## PtNiSe2 (R3m, #160), nanosheet, 1 layer
PBE+D3(BJ) results
mean distance to the nearest neighbour: 2.371 Å
height between the outermost atoms: 3.692 Å
lattice constant a: 3.634 Å

## MoWS4 (P-6m2, #187), neutral S vacancy defect (next to 3 Mo), under +1.6% of biaxial strain in the (0001) plane, 24-atom cell, from the pure elements
PET-MAD-S 1.6 (machine-learned potential) results
remark: doubtful: it includes the strain energy of another functional's geometry
formation energy: 3.02 eV

## V2N3(10-10) surface (P-3m1, #164), 7.2 Å film
GGA-PBEsol results
density of states within about 0.2 eV of the Fermi level: 0.378 states/eV per atom

## PtPb4 (Ccce, #68)
optB88-vdW results
volume: 30.2 Å³/atom
experiment: PtPb4 (P4/nbm): volume = 26.55 Å³/atom (diffraction)

## GaTeCl, Sn incorporated on the Ga sublattice in a sheet, 1 in 12
r²SCAN results
electron affinity: 5.11 eV

## BAs (P3m1), sheet, 2 layers
rev-vdW-DF2 results
remark: doubtful
hole mass (harmonic mean over directions): 0.341 m_e

## L21 VFe2Al(110) surface, 6.0 Å film
GGA-PBEsol results
remark: doubtful
calculated band gap: 0.00 eV

## Mg2AgLa (Fm-3m, #225)
LDA results
density of states within about 0.4 eV of the Fermi level: 0.514 states/eV per atom

## Ti3Se4 (P63/m), (0001) surface, 3.6 Å film
PET-OMat-S (machine-learned potential) results
surface energy: 0.40 J/m2

## La2TeI2 (R-3m, #166), nanosheet, 1 layer
PBE+D3(BJ) results
cleavage energy: 0.26 J/m2

## TaSi3C4 (P3m1, #156)
GFN1-xTB (tight binding) results
volume: 11.9 Å³/atom

## HgCd3S3Se (P3m1, #156), neutral S-on-Hg antisite, 32-atom cell
r²SCAN results
calculated widest gap near the Fermi level: 0.884 eV
calculated gap between filled and empty levels: 0.884 eV

## GaAl2In2Sb5 (Cm)
GGA-PBEsol results
mean electron effective mass: 0.03 m_e

## Ga2PAs(110) surface (C2/m, #12), 7.6 Å film
GGA-PBE results
work function: 5.09 eV

## Pb2BrI3 (P3m1, #156), neutral Br-on-Pb antisite (next to 3 Br and 3 I), 24-atom cell
PBE+D3(BJ) results
remark: doubtful: the moment doesn't fit the electron count, so bands are partly filled on this k-mesh
net spin moment of the cell: 0.858 μB
largest spin moment on one atom: 0.181 μB

## WTiO4(100) surface (I-4m2, #119), 3.9 Å film
r²SCAN results
remark: doubtful: it includes the strain energy of another functional's geometry
surface energy: 0.95 J/m2